Calculations on C14H4S12 (space group P2_1, monoclinic) (uniaxial [100] strain of -2.4%, laterally clamped) with r2SCAN+D3(BJ) (remark: doubtful: the cell isn't fully relaxed) yield a strain energy of 0.784 meV per atom and a uniaxial stress σ (positive in tension) of -0.699 GPa.
With r2SCAN, we obtain for NiRu7 (space group P-6m2) (-0.5% biaxial strain in the (10-10) plane) a reflectance at 589 nm of 70.15 %, a 589 nm refractive index of 4.875, an extinction coefficient κ (λ = 589 nm) of 5.550, a 193 nm refractive index of 0.778 and an extinction coefficient κ (λ = 193 nm) of 2.679.
Calculations on NaH6PO6 (space group P212121) (at 7.5 GPa) with PBEsol yield a V/N of 7.8 Å3/atom. In experiments on NaH6PO6 (P212121) at ambient pressure, the volume is 9.77 Å³/atom (diffraction).
Calculations on Ba2 Cu1 Pt1 (space group R3m, rhombohedral) with HSE06 yield an elastic stiffness coefficient c13 of 4.58 GPa, an elastic stiffness coefficient c33 of 19.84 GPa, an elastic stiffness coefficient c44 of 2.06 GPa and a νH of 0.332.
With r2SCAN, we obtain for Co5 Si4 W1 (space group P4/mmm, tetragonal) a density ρ of 8.968 g cm⁻³, an average nearest-neighbour interatomic distance of 2.367 Å, an a-axis length of 2.740 Å, a unit cell dimension c of 14.57 Å and a mean radius of the first coordination shell around the cobalt site of 2.368 Å.
Calculations on Al1 C2 Ru1 Zr4 (space group P-6m2, hexagonal) (at 8 GPa) with PBEsol yield a V/N of 15.3 Å3/atom.
Calculations on Cl6 Ra1 Sn1 (space group R-3, rhombohedral) with HSE06 yield an E_form of -1.62 eV/atom.
Calculations on Ag2 Ge1 S2 Se2 Zn1 (space group Fmm2, orthorhombic) with r2SCAN yield a theoretical minimum direct band gap of 0.439 eV.